Crystal & Symmetry & System & Method & Remark & Result & experiment \\
\hline
In2Ga2AlSb5 & I-4m2 & - & rVV10 & - & computed energy gap 0.00 eV & - \\
ScGa2AlN4 & #25 & - & DFT-PBEsol & - & ΔH_f -1.07 eV atom⁻¹ & - \\
CoPt5 & P4/mmm & - & DFT-PBEsol & - & lowest ω_opt(Γ) (< 0 if imaginary) 56.98 1/cm & - \\
V2PdSi2 & #71 & - & r2SCAN+SOC & - & ΔH_f -0.43 eV atom⁻¹ & - \\
L12 TiPt3 & Pm-3m & at 8 GPa & DFT-PBEsol & - & V/N 14.4 Å^3/atom & TiPt3 (Pm-3m) at ambient pressure: volume 14.80 Å³/atom (diffraction) \\
LaCu2Pt3 & #65 & - & DFT-r2SCAN & - & ΔH_f -0.70 eV atom⁻¹ & - \\
Nb2MoPd & #123 & - & HISS & - & B_0 219 GPa & - \\
TaWN2 & #36 & - & DFT-r2SCAN & - & lattice parameter a 5.746 Å; b-axis lattice constant 5.793 Å; c lattice constant 5.030 Å; density ρ 15.58 g cm⁻³; average nearest-neighbor distance 2.194 Å & - \\
ScSbO4 & #65 & -3% biaxial strain in the (010) plane, other dimensions held & DFT-PBEsol & - & computed direct band gap 2.175 eV & - \\
MgO & Fm-3m & - & r2SCAN+D3(BJ) & - & V/N 9.2 Å^3/atom & volume 9.34 Å³/atom (diffraction) \\
Zr4Nb4AlGa3 & #38 & - & PET-MAD-S 1.6 (machine-learned potential) & - & ΔH_f -0.47 eV atom⁻¹ & - \\
Ti2Pb & P63/mmc & - & PET-OMat-S (machine-learned potential) & - & B_0 100 GPa & - \\
AlBNP & #156 & at 10 GPa & PBEsol on HSE06 bands + SOC & - & orientation-averaged electron mobility at 300 K 401.0 cm²/Vs; basal-plane component of the electron mobility tensor at 300 K 342.3 cm²/Vs; electron mobility along the c axis at 300 K 518.5 cm²/Vs; hole mobility at 300 K averaged over x, y and z 209.4 cm²/Vs; mobility of holes parallel to the basal plane at T = 300 K 286.4 cm²/Vs; μ_h along c at 300 K 55.30 cm²/Vs & - \\
MgHg7SSe7 & #156 & - & PET-MAD-S 1.6+D3(BJ) (machine-learned potential) & - & lowest ω_opt(Γ) (< 0 if imaginary) 13.81 1/cm & - \\
CsNbO3 (caesium niobate) & #160 & on the lattice of TlNbO3 & DFT-HSE06 & - & computed energy gap 4.23 eV & - \\
hexagonal dicobalt germanide & - & - & HSE12 & - & computed energy gap 0.00 eV & band gap 0 eV (hexagonal, metallic, no gap) \\
Rb2PdF2Br2 & #25 & on the lattice of Rb2PdF2Cl2 & DFT-r2SCAN & - & lowest ω_opt(Γ) (< 0 if imaginary) 54.23 1/cm; orientationally averaged electronic relative permittivity ε_r,∞ 2.913; n_avg (long-wavelength limit, mean over directions) 1.707 & - \\
YZrF6 & #225 & - & DFT-HSE06 & - & V/N 19.6 Å^3/atom & - \\
AgY2Sc & P4/mmm & - & DFT-HSE06 & without LO-TO splitting & highest-frequency Γ mode without LO–TO splitting 174 1/cm & - \\
TaSi & #109 & on the lattice of TaAs & PBEsol+SOC & - & density of electronic states g(E) within roughly 0.2 eV on either side of the Fermi level 0.830 states/eV per atom; mean Fermi speed 2.293 10⁵ m/s & - \\
ordered Mg0.6Zn0.4S & #119 & - & EV93 & - & orientationally averaged electronic relative permittivity ε_r,∞ 4.265; n_avg (long-wavelength limit, mean over directions) 2.065; birefringence (n_e − n_o) -0.032 & - \\
V4MoAl & #123 & at 2 GPa & PBEsol+SOC & - & density of electronic states g(E) within roughly 0.2 eV on either side of the Fermi level 0.811 states/eV per atom & - \\
ordered Hf0.25Ti0.75C & #65 & on the lattice of NbTi3C4 & DFT-r2SCAN & - & electron-phonon coupling constant λ 0.196; mean free path of electrons at 300 K 23.60 nm & - \\
ordered Ge0.5Si1.5C3 & #8 & - & rMS-RPBEl & - & ΔH_f 0.52 eV atom⁻¹ & - \\